AlGaInN$_{3}$ (space group #186) was studied in PET-MAD-S 1.6 (machine-learned potential) (remark: without LO-TO splitting), where its ω$_{max}$(Γ) equals 783 cm^-1. As measured, NbTe2 (C2/m) has a volume of 26.20 Å³/atom (diffraction). Within HSE06+D3(BJ), 1T-NbTe2 (space group P-3m1) is found to have a mean atomic volume of 23.9 A^3/atom. Within r2SCAN-L, Zr6Al3CN2 (space group C2/m) is found to have a density of states N(E) averaged over approximately E$_{F}$ ± 0.4 eV of 0.364 states/eV per atom. Within PBEsol, C$_{2}$PbSi$_{5}$ (space group #8) is found to have a mean atomic volume of 15.8 A^3/atom. La2InAl (space group P4/mmm) was studied in HSE06 (remark: without LO-TO splitting), where its ω$_{max}$(Γ) equals 195 cm^-1. Experimentally, ZnS (sphalerite, F-43m) has a band gap of 3.8 eV (p-type). Within HSE12s, 15R-zinc sulfide (space group #160) (uniaxial [11$\bar{2}$0] strain of +3.6%, laterally clamped) is found to have a theoretical E$_{g}$^dir of 3.388 eV. Within r2SCAN, D019 WCo3 (space group P63/mmc) (+3% biaxial strain in the (10-10) plane) (remark: without LO-TO splitting) is found to have an ω$_{max}$(Γ) of 299 cm^-1. ordered InP$_{0.5}$Sb$_{0.5}$ (space group #122) was studied in PBE0+SOC, where its mean atomic volume equals 29.9 A^3/atom. Within r2SCAN+D3(BJ)-ATM, KIrS2 (space group R-3m) is found to have a theoretical E$_{g}$^dir of 1.675 eV. Within r2SCANh, Be$_{2}$GeP$_{3}$SbSi (space group #1) is found to have a mean atomic volume of 18.7 A^3/atom. Within r2SCAN, BiHfZr (space group #139) is found to have a mean atomic volume of 23.6 A^3/atom. Within r2SCAN, AsCaMg$_{2}$N (space group #123) is found to have a hole effective mass (harmonic mean over directions) of 0.172 m0 and a median of the optical transition energies of 3.811 eV. AuCa$_{2}$NPt (space group #123) was studied in LDA, where its density of states N(E) averaged over approximately E$_{F}$ ± 0.2 eV equals 0.413 states/eV per atom. AsLi$_{2}$Na (space group #160) was studied in MACE-MPA-0 (machine-learned potential), where its B$_{0}$ equals 26 GPa. Cu7Al (space group Fm-3m) was studied in r2SCAN (remark: without LO-TO splitting), where its ω$_{max}$(Γ) equals 319 cm^-1. Pt$_{5}$W (space group #189) was studied in CHGNet 0.3.0 (machine-learned potential), where its lowest optical-branch frequency at the BZ center (negative for an imaginary mode) equals 63.85 cm^-1. Within r2SCAN, Ni2Ga2Sn (space group P-3m1) (-3% biaxial strain in the (0001) plane) is found to have a length of lattice vector a of 4.120 angstrom, a lattice parameter c of 4.985 angstrom, a ρ$_{calc}$ of 8.511 g/cm³, an average nearest-neighbor distance ⟨d$_{NN}$⟩ of 2.407 angstrom, a shortest Ni–X distance (X in the first shell) of 2.382 angstrom and a maximum distance from Ni to its first-shell neighbors of 2.856 angstrom. Within PET-OMAD-S (machine-learned potential), Al$_{2}$NbRu$_{4}$Ti (space group #123) is found to have a formation energy per atom of -0.72 eV/atom. Sr4In6O12Te (space group I-43m) was studied in r2SCAN+D3(BJ)-ATM (remark: doubtful: it includes the strain energy of another functional's geometry), where its formation energy per atom equals -2.02 eV/atom. AsGaHRb (space group #156) was studied in WC, where its formation energy per atom equals -0.36 eV/atom. Within r2SCAN+SOC, B$_{4}$Ta$_{2}$V (space group #71) is found to have a mean atomic volume of 9.8 A^3/atom. Within MACE-MPA-0 (machine-learned potential), SrCdSbH (space group P3m1) is found to have a mean atomic volume of 24.1 A^3/atom. Experiment gives Fe2Gd (Fd-3m) a = 7.396 Å (MgCu2 type, X-ray diffraction). Fe$_{2}$Gd (space group #227) was studied in PBEsol (remark: not the ground state), where its ρ$_{calc}$ equals 9.892 g/cm³, its average nearest-neighbor distance ⟨d$_{NN}$⟩ equals 2.663 angstrom, its length of lattice vector a equals 7.122 angstrom and its average distance from the Gd site to its 16 nearest neighbors equals 2.985 angstrom. Within SevenNet-0+D3(BJ) (machine-learned potential), ordered Hf$_{0.25}$Zr$_{0.75}$Cl$_{2}$ (space group #160) (remark: without LO-TO splitting) is found to have an ω$_{max}$(Γ) of 274 cm^-1. Within optB88-vdW, L1₂-ordered AgPt$_{3}$ (uniaxially strained by -1% along [110]) (remark: doubtful) is found to have a density of states N(E) averaged over approximately E$_{F}$ ± 0.2 eV of 0.973 states/eV per atom. Within PBEsol, CuIn$_{4}$ (space group #221) is found to have a formation energy per atom of 0.15 eV/atom. FrCsTiCl6 (space group F-43m) was studied in r2SCAN+D3(BJ)-ATM (remark: without LO-TO splitting), where its ω$_{max}$(Γ) equals 324 cm^-1. Within r2SCAN+D3(BJ), PtTe$_{4}$Ti (space group #164) is found to have a mean atomic volume of 26.5 A^3/atom. Within PBEsol, Pd3Se2 (space group R32) (at 7.5 GPa) is found to have a density of states N(E) averaged over approximately E$_{F}$ ± 0.2 eV of 0.328 states/eV per atom. Within OFR2, PdPtTi$_{6}$ (space group #200) (biaxially strained by +2.25% in the (110) plane) is found to have a density of states N(E) averaged over approximately E$_{F}$ ± 0.2 eV of 1.266 states/eV per atom, a ΔE vs. the undeformed cell of 8.947 meV/atom and a ⟨σ$_{∥}$⟩ (tension positive) of 4.298 GPa. BeN$_{2}$Pb (space group #122) was studied in HLE16 (remark: doubtful), where its average high-frequency dielectric constant equals 8.901 and its directionally averaged long-wavelength refractive index equals 2.983. Within PBEsol, BeMn$_{3}$O$_{6}$ (space group #146) is found to have a net magnetic moment μ of 0.10 μB/atom.